{"compound": "ordered NaIn0.5Ga0.5S2", "space_group": "Amm2", "method": "r2SCAN meta-GGA", "atomic volume [Å³ per atom]": 24.7}
{"compound": "C9H6FeO8", "space_group": "P-1", "system": "P = 0.5 GPa", "method": "r²SCAN+rVV10", "atomic volume [Å³ per atom]": 10.8, "lab value": "C9H6FeO8 (P-1) at ambient pressure: volume = 11.81 Å³/atom (100 K, diffraction)"}
{"compound": "MoSnS4", "space_group": "Pmmn", "method": "MACE-MPA-0 (machine-learned potential)", "remark": "doubtful: it includes the strain energy of another functional's geometry", "formation enthalpy [eV per atom]": -0.30}
{"compound": "PbS", "space_group": "P63mc", "system": "-2% biaxial strain in the (0001) plane", "method": "GLLB-SC", "calculated E_gap [eV]": 1.30, "lab value": "unstrained PbS (phase not stated): band gap = 0.41 eV (bulk crystal)"}
{"compound": "Hf2ZrO", "space_group": "Cc", "method": "DFT (PBEsol)", "Debye temperature Θ_D from the average sound velocity [K]": 334.4}
{"compound": "Ni7W6", "space_group": "R-3m", "method": "WC", "remark": "doubtful: it includes the strain energy of another functional's geometry", "formation enthalpy [eV per atom]": -0.05}
{"compound": "Zr2HfGeO8", "space_group": "Cmmm", "method": "r2SCAN meta-GGA", "atomic volume [Å³ per atom]": 11.9}
{"compound": "HgTe (mercury(II) telluride)", "space_group": "P6422", "method": "HSE06 hybrid DFT", "calculated E_gap [eV]": 0.00, "lab value": "HgTe (phase not stated): band gap = 0.0 eV (zero-gap material)"}